{"compound": "TiN", "system": "ε_biax = +1% in the (111) plane", "method": "SCAN+rVV10", "V/N [A^3/atom]": 9.6, "measured": "unstrained TiN (Fm-3m): volume = 9.49 Å³/atom (diffraction)"}
{"compound": "Bi2In2STe5", "space_group": "R3m", "method": "LDA", "remark": "doubtful: it includes the strain energy of another functional's geometry", "enthalpy of formation [eV atom⁻¹]": -0.26}
{"compound": "HfTiCoNi", "space_group": "Amm2", "method": "SevenNet-0 (machine-learned potential)", "remark": "without LO-TO splitting", "maximum zone-center phonon frequency (no LO-TO splitting) [cm^-1]": 235}
{"compound": "BaMgAu2Zn2", "space_group": "C2/m", "method": "SOGGA", "V/N [A^3/atom]": 21.6}